DFT results

trigonal Ga2NP (P3m1), [0001] axis strained uniaxially by +2.4%; DFT (r2SCAN); cell parameter a 3.498 Å; c-axis length 5.976 Å; ρ_calc 4.837 g cm⁻³; ⟨d_NN⟩ 2.080 Å; shortest N–X distance (X in the first shell) 1.980 Å; maximum distance from N to its first-shell neighbors 2.102 Å
Sr2HfTiO6 (Fm-3m); DFT (PBE); cell parameter a 8.094 Å; ρ_calc 6.232 g cm⁻³; ⟨d_NN⟩ 2.160 Å; shortest O–X distance (X in the first shell) 1.971 Å; maximum distance from O to its first-shell neighbors 2.076 Å
tetragonal Al2CoNi (P4/mmm); DFT (LDA); cell parameter a 2.798 Å; c-axis length 5.696 Å; ρ_calc 6.391 g cm⁻³; ⟨d_NN⟩ 2.432 Å; shortest Ni–X distance (X in the first shell) 2.450 Å; maximum distance from Ni to its first-shell neighbors 2.450 Å
monoclinic Ge2N8Si3Sn (C2/m), [100] axis strained uniaxially by +3.6%; DFT (PBEsol); cell parameter a 10.31 Å; lattice constant b 5.681 Å; c-axis length 5.791 Å; ρ_calc 5.540 g cm⁻³; ⟨d_NN⟩ 1.868 Å; shortest Si–X distance (X in the first shell) 1.802 Å
polar orthorhombic zirconia, [001] axis strained uniaxially by -1.6%; DFT (PBE); cell parameter a 5.341 Å; lattice constant b 5.123 Å; c-axis length 5.048 Å; ρ_calc 5.926 g cm⁻³; ⟨d_NN⟩ 2.076 Å; shortest Zr–X distance (X in the first shell) 2.048 Å [measured: ZrO2 (Pca21): a = 5.26, b = 5.068, c = 5.077 Å (diffraction, on the paper's own axes); unstrained ZrO2 (phase not stated): density 6.1 g/cm³ (ceramic, approximate value)]
monoclinic GePt8Si7 (Pm), (100) in-plane biaxial strain of -3%; DFT (PBEsol); cell parameter a 5.809 Å; lattice constant b 7.022 Å; c-axis length 5.756 Å; ρ_calc 12.94 g cm⁻³; ⟨d_NN⟩ 2.414 Å; shortest Pt–X distance (X in the first shell) 2.400 Å
CrF2 (P21/c), +1.5% uniaxial strain along [100]; DFT (r2SCAN); cell parameter a 3.598 Å; lattice constant b 4.656 Å; c-axis length 5.529 Å; ρ_calc 3.830 g cm⁻³; ⟨d_NN⟩ 1.979 Å; shortest F–X distance (X in the first shell) 1.979 Å [measured: CrF2 (P21/c): a = 3.505 Å (diffraction cell quoted from ICSD 31827, on the paper's own axes); unstrained CrF2 (P21/c): density 3.79 g/cm³ (298 K)]
Hf2ZrTiO8 (Pm), +1.6% uniaxial strain along [010]; DFT (PBEsol); cell parameter a 5.320 Å; lattice constant b 3.447 Å; c-axis length 7.509 Å; ρ_calc 7.766 g cm⁻³; ⟨d_NN⟩ 2.017 Å; shortest Ti–X distance (X in the first shell) 1.930 Å
orthorhombic Si8TaTi2Zr (Pmm2); DFT (r2SCAN); cell parameter a 3.572 Å; lattice constant b 3.601 Å; c-axis length 13.96 Å; ρ_calc 5.480 g cm⁻³; ⟨d_NN⟩ 2.517 Å
LaLuAl2O6 (I-42m); DFT (PBE); cell parameter a 5.288 Å; c-axis length 7.544 Å; ρ_calc 7.303 g cm⁻³; ⟨d_NN⟩ 1.999 Å; shortest La–X distance (X in the first shell) 2.483 Å; maximum distance from La to its first-shell neighbors 2.887 Å
rhombohedral MoW (R-3m), under an applied pressure of 12 GPa; DFT (PBEsol); cell parameter a 2.924 Å; c-axis length 12.37 Å; ρ_calc 15.21 g cm⁻³; ⟨d_NN⟩ 2.665 Å; shortest W–X distance (X in the first shell) 2.665 Å; maximum distance from W to its first-shell neighbors 2.924 Å
orthorhombic EuLiSb (Pnma); PBE+U; cell parameter a 7.976 Å; lattice constant b 4.810 Å; c-axis length 8.440 Å [measured: a = 7.915, b = 4.78, c = 8.367 Å (single crystal, 200 K, single-crystal X-ray diffraction, on the paper's own axes)]
rhombohedral bismuth ferrite; PBE+U; cell parameter a 5.619 Å; c-axis length 14.05 Å [measured: a = 5.58, c = 13.9 Å (rhombohedral R3c perovskite, 298 K, hexagonal axes)]
hexagonal CdSnTe2 (P-6m2), under an applied pressure of 4 GPa; rev-vdW-DF2; cell parameter a 4.228 Å; c-axis length 16.67 Å; ρ_calc 6.258 g cm⁻³; ⟨d_NN⟩ 2.831 Å; shortest Sn–X distance (X in the first shell) 2.937 Å; maximum distance from Sn to its first-shell neighbors 2.937 Å
D022 tantalum trialuminide (I4/mmm); DFT (PBEsol); cell parameter a 3.829 Å; c-axis length 8.503 Å; ρ_calc 6.978 g cm⁻³; ⟨d_NN⟩ 2.707 Å [measured: a = 3.839, c = 8.535 Å (D022), density 7.02 g/cm³ (298 K)]
rhombohedral AgCu2Ni (R-3m); DFT (PBEsol); cell parameter a 2.625 Å; c-axis length 25.24 Å; ρ_calc 9.716 g cm⁻³; ⟨d_NN⟩ 2.505 Å
monoclinic Ag2CO3 (silver carbonate) (P21/m), (100) in-plane biaxial strain of +4.5%; DFT (PBEsol); cell parameter a 3.074 Å; lattice constant b 10.02 Å; c-axis length 5.179 Å; ρ_calc 5.876 g cm⁻³; ⟨d_NN⟩ 1.595 Å; shortest Ag–X distance (X in the first shell) 2.198 Å [measured: Ag2CO3 (P21/m): a = 4.852, b = 9.549, c = 3.254 Å (295 K, synchrotron X-ray powder diffraction, on the paper's own axes); unstrained Ag2CO3 (monoclinic, P21/m): density 6.077 g/cm³ (293 K)]
orthorhombic LaO4SrV (Aem2); PBE+U; cell parameter a 5.692 Å; lattice constant b 5.547 Å; c-axis length 12.52 Å
orthorhombic lithium copper vanadate; PBE+U; cell parameter a 5.711 Å; lattice constant b 5.801 Å; c-axis length 9.085 Å [measured: a = 5.645, b = 5.8, c = 8.747 Å (X-ray diffraction, on the paper's own axes)]
orthorhombic O4SiSn (Pmn21), (100) in-plane biaxial strain of +0.75%; DFT (PBEsol); cell parameter a 2.948 Å; lattice constant b 9.173 Å; c-axis length 4.463 Å; ρ_calc 5.801 g cm⁻³; ⟨d_NN⟩ 1.869 Å; shortest Sn–X distance (X in the first shell) 2.005 Å
tetragonal GeO8SiZr2 (I-4), (001) in-plane biaxial strain of -2%; DFT (PBEsol); cell parameter a 4.702 Å; c-axis length 10.69 Å; ρ_calc 5.775 g cm⁻³; ⟨d_NN⟩ 1.769 Å; shortest O–X distance (X in the first shell) 1.651 Å; maximum distance from O to its first-shell neighbors 1.755 Å
monoclinic Al3GaN4 (C2/m), under an applied pressure of 6 GPa; DFT (PBE); cell parameter a 9.603 Å; lattice constant b 2.895 Å; c-axis length 5.016 Å; ρ_calc 4.999 g cm⁻³; ⟨d_NN⟩ 2.030 Å; mean distance d_avg of the 6 nearest atoms from the Al site 2.036 Å
tetragonal BaHf2O6Sr (P4/mmm), [001] axis strained uniaxially by -2.4%; DFT (PBEsol); cell parameter a 4.144 Å; c-axis length 8.051 Å; ρ_calc 8.143 g cm⁻³; ⟨d_NN⟩ 2.207 Å; shortest Hf–X distance (X in the first shell) 1.990 Å; maximum distance from Hf to its first-shell neighbors 2.072 Å
Cs2LiCr3F12 (R-3m); PBE+U; cell parameter a 7.395 Å; c-axis length 18.22 Å